Calculated properties

compound	space group	case	functional	result	measured
Cs2InYBr6	Fm-3m	on the lattice of Cs2NaYBr6	PBE+SOC	lowest ω_opt(Γ) (< 0 if imaginary) -37.42 1/cm	-
AlInGa2S6	R3	+1.5% uniaxial strain along [11-20]	LDA	lattice constant a 6.168 Å; c 16.60 Å; density 4.270 g/cc; mean NN distance 2.390 Å; shortest In–X distance (X in the first shell) 2.500 Å; maximum first-shell In–neighbour separation r_max 2.695 Å	-
TiGeO4	P-4m2	at 2 GPa	GGA-PBE	average volume per atom 10.1 Å^3/atom	-
CaCu5-type YCu5	-	-	GGA-PBEsol	DOS(E_F) 0.553 states/eV per atom	-
GeSiO4	Cmmm	+3% shear strain between [001] and [010]	GGA-PBE	mean NN distance 1.813 Å; shortest O–X distance (X in the first shell) 1.788 Å; maximum first-shell O–neighbour separation r_max 1.955 Å	-
Sr2CaTi3O9	Cmmm	-	SevenNet-0 (machine-learned potential)	average volume per atom 12.1 Å^3/atom	-
BN	P-6m2	-0.8% biaxial strain in the (0001) plane	GW (G0W0@PBE)	calculated band-gap energy 6.01 eV	unstrained BN (P-6m2): optical gap = 6.04 eV (deep-UV cryogenic micro-photoluminescence of the exciton)
VMoN2	P4/mmm	-	GGA-PBEsol	magnetic moment per atom 0.05 μB per atom	-
MnFeGe2	P2_1	+0.8% uniaxial strain along [100]	GGA-PBE	maximum first-shell Mn–neighbour separation r_max 2.910 Å; average lateral strain -0.196 %	-
CsRbMnH6	F-43m	-	GGA-PBE	average volume per atom 19.1 Å^3/atom	-
HfTaSi2	Cmmm	-	GGA-PBE	density 10.29 g/cc; mean NN distance 2.641 Å; lattice constant a 3.722 Å; lattice constant b 4.739 Å; c 7.607 Å; ⟨d⟩ from the Ta site to its 12 NNs 2.879 Å	-
RhNiAl2	P4/mmm	-	MACE-MPA-0 (machine-learned potential)	stiffness matrix element C44 107.9 GPa	-
TaNbO4	Cmmm	at 12 GPa	GGA-PBEsol	lattice constant a 6.882 Å; lattice constant b 6.892 Å; c 2.833 Å; density 8.350 g/cc; mean NN distance 1.979 Å; shortest O–X distance (X in the first shell) 1.969 Å	-
NbTaGa6	C2/m	-	PET-MAD-S 1.6 (machine-learned potential)	modulus of rigidity (Hill average) 72.42 GPa; E_Hill 178.9 GPa	-
Ru2Co5Ge2Si2	P3m1	-	GGA-PBEsol	DOS near E_F (about ±0.4 eV) 1.022 states/eV per atom; spin polarisation of the electronic states near the Fermi level -18.27 %; maximum local spin moment 1.233 μB	-
NaLiMg2F6	Amm2	-2% biaxial strain in the (100) plane	GGA-PBEsol	calculated smallest valence-to-conduction band gap at the same k-point 7.131 eV	-
SnSi4Ge5	I-4	+2% uniaxial strain along [100]	r²SCAN	c 5.623 Å; density 4.331 g/cc; mean NN distance 2.430 Å; shortest Sn–X distance (X in the first shell) 2.621 Å; maximum first-shell Sn–neighbour separation r_max 2.629 Å; average lateral strain -0.467 %	-
TlSe-type TlInTe2	-	-	SevenNet-l3i5 (machine-learned potential)	average volume per atom 34.8 Å^3/atom	volume = 32.38 Å³/atom (diffraction)
GaAlAsSb	R3m	+1.5% shear strain between [1-100] and [11-20]	GGA-PBE	calculated band-gap energy 0.36 eV	-
TaNbVN3	P3m1	-	LAK	DOS near E_F (about ±0.4 eV) 0.093 states/eV per atom	-
CaAu2O4	I4_1/a	on the lattice of SrAu2O4	GGA-PBE	calculated smallest valence-to-conduction band gap at the same k-point 1.580 eV	-
Ge2Sb2Se2Te3	Cm	-	r²SCAN	lattice constant a 13.52 Å; lattice constant b 5.910 Å; c 9.621 Å; density 5.629 g/cc; mean NN distance 2.715 Å; interaxial angle β in the conventional cell 134.5 °	-
Cd2SeTe	P-4m2	-	GGA-PBEsol	relative total energy (P-3m1 phase taken as zero) -105.0 meV per atom	-
HgPbO3	R32	-	r²SCAN	E_form -0.70 eV per atom	-
A15 V3As	-	+1.5% biaxial strain in the (110) plane	GGA-PBEsol	lowest ω_opt(Γ) (< 0 if imaginary) 146.1 1/cm	-
SnGe2SiO8	P2/m	-0.5% biaxial strain in the (001) plane	HSE06@PBE	calculated smallest valence-to-conduction band gap at the same k-point 3.668 eV	-
MnFePt2Ni4	C2/m	+2.25% uniaxial strain along [001], other dimensions held	GGA-PBE	DOS near E_F (about ±0.2 eV) 0.711 states/eV per atom; spin polarisation of the electronic states near the Fermi level -43.29 %; maximum local spin moment 3.455 μB; ΔE vs. the undeformed cell 5.836 meV per atom; σ (uniaxial, tension positive) 6.997 GPa	-
MnVO3	R-3	at 6 GPa	r²SCAN	maximum local spin moment 4.238 μB	-
ZrW2N3	I4/mmm	-	r²SCAN	average volume per atom 10.7 Å^3/atom	-
Hg5S3SeTe	Imm2	-	GGA-PBEsol	E_form -0.16 eV per atom	-
Ba4As2O	I4/mmm	on the lattice of Ba4Sb2O	GLLB-SC	calculated smallest valence-to-conduction band gap at the same k-point 2.181 eV	-
defect chalcopyrite HgAl2Se4	I-4	+3% biaxial strain in the (110) plane	mBJ	calculated band-gap energy 2.16 eV	-